According to r2SCAN, KCuO (I4/mmm) has a crystal density of 3.360 g/cc, an average distance from each atom to its closest neighbor of 2.112 Å, an a-axis lattice constant of 9.245 Å, a lattice constant c of 5.488 Å and an avg. NN distance at the K site (4 neighbors) of 2.729 Å. When KCuO (I4/mmm) is measured, a = 9.35, c = 5.44 Å (diffraction). When KCuO (KAgO type, I-4m2) is measured, the density is 3.27 g/cm³ (directly measured density).
According to PBEsol, BaO2Ru2S4 (C2, monoclinic) has a crystal density of 4.675 g/cc, an average distance from each atom to its closest neighbor of 2.165 Å, an a-axis lattice constant of 5.960 Å, a cell parameter along the b axis of 9.942 Å, a lattice constant c of 6.071 Å and a conventional unit cell angle β of 99.28 degrees.
At the PBEsol level, Zn2Sn2S3Se (R3m) shows a crystal density of 4.914 g/cc, an average distance from each atom to its closest neighbor of 2.487 Å, an a-axis lattice constant of 3.832 Å, a lattice constant c of 43.32 Å and an avg. NN distance at the Zn site (6 neighbors) of 2.819 Å.
At the r2SCAN level, SiTaZn2 (P4/mmm, tetragonal) shows a crystal density of 9.756 g/cc, an average distance from each atom to its closest neighbor of 2.663 Å, an a-axis lattice constant of 3.765 Å, a lattice constant c of 4.079 Å and an avg. NN distance at the Ta site (12 neighbors) of 2.738 Å.